formula; symmetry; system; functional; result; lab value
orthorhombic GeS; Imm2; -; r2SCAN and r2SCAN+rVV10; "clamped-ion dielectric permittivity ε(∞) 8.06; ε_0 − ε_∞ 4.44; optical refractive index 2.84; n_max − n_min 0.370; reflectance in the transparent region below the gap 0.230; α_el 8.00 Å³ per formula unit"; GeS (Pnma): electronic permittivity = 14.8 (along c), refractive index = 3.267 (at 589 nm)
hexagonal Y2O3; P-3m1; at 600 K; r²SCAN; "κ_ph ∥ a 3.0 W m-1 K-1; lattice thermal conductivity along [010] 3.0 W m-1 K-1; LTC along the c-axis 2.9 W m-1 K-1"; -
GdCuO3; Pnma; -; r²SCAN; calculated energy band gap 0.4 eV; -
orthorhombic YCuS2; Pnma; -; r2SCAN with spin–orbit coupling; "S_a (undoped, 900 K) -344 μV K⁻¹; S_b (undoped, 900 K) -734 μV K⁻¹; intrinsic S_cc(900 K) 798 μV K⁻¹"; -
tetragonal BeCdSi2As4; I-4; -; r²SCAN; "highest linear electro-optical (Pockels) coefficient 2.39 pm/V; maximum n³r 83.5 pm/V; maximum electro-optic figure of merit n³r/ε (ε along the field) 6.76 pm/V"; -
NaAgZr2F11; P-1; -; r2SCAN and HSE06; highest polar longitudinal optical phonon frequency 667 cm⁻¹; -
orthorhombic CaReO4Cl·2H2O; Cmcm; -; r²SCAN; ΔE_f -1.7 eV/atom; -
baddeleyite-type NbON; P21/c; electrons; HSE06 with spin–orbit coupling; "Seebeck coefficient at 600 K and a carrier concentration of 1e+18 cm⁻³ -690 μV K⁻¹; Seebeck coefficient at 600 K and a carrier concentration of 1e+19 cm⁻³ -493 μV K⁻¹; Seebeck coefficient at 600 K and a carrier concentration of 1e+20 cm⁻³ -306 μV K⁻¹; Seebeck coefficient at 600 K and a carrier concentration of 1e+21 cm⁻³ -162 μV K⁻¹"; -
tetragonal LiLaTiO4; P4/nmm; at 300 K; r²SCAN; "lattice thermal conductivity along the a axis within a single 100 nm grain 5.5 W m-1 K-1; κ_L ∥ b (within one 100 nm grain) 5.5 W m-1 K-1; lattice thermal conductivity κ_L of an individual 100 nm crystallite along the c axis 3.4 W m-1 K-1"; -
Al2SiSe; I-42d; -; r²SCAN; "average self-force constant of Al 140 N/m; average self-force constant of Si 191 N/m; average self-force constant of Se 119 N/m"; -
double perovskite La2MgTiO6; -; -; r²SCAN; "clamped-ion dielectric permittivity ε(∞) 4.81; ε_0 − ε_∞ 27.2; optical refractive index 2.19; n_max − n_min 0.033; reflectance in the transparent region below the gap 0.140; α_el 16.3 Å³ per formula unit"; -
ZnTaNbO6; P21212; -; r²SCAN; "average self-force constant of Zn 123 N/m; average self-force constant of Ta 550 N/m; average self-force constant of Nb 526 N/m; average self-force constant of O 234 N/m"; -